First-principles data

Compound, Symmetry, Case, Theory, Result, lab value
orthorhombic tetraindium triselenide, Pnnm, spin-restricted, r2SCAN+rVV10, atomic volume 27.7 Å3/atom, -
orthorhombic strontium aluminum antimonide (Sr3AlSb3), Cmce, -, r2SCAN, atomic volume 34.6 Å3/atom, -
monoclinic europium zinc arsenide (Eu2Zn2As3), C2/m, -, r2SCAN+rVV10, atomic volume 22.4 Å3/atom, "volume 23.24 Å³/atom (173 K, diffraction)"
cubic molybdenum aluminum nitride (Mo3Al2N), P4132, (1 1 1)-oriented surface, r2SCAN, γ_surf 2.03 J/m2, -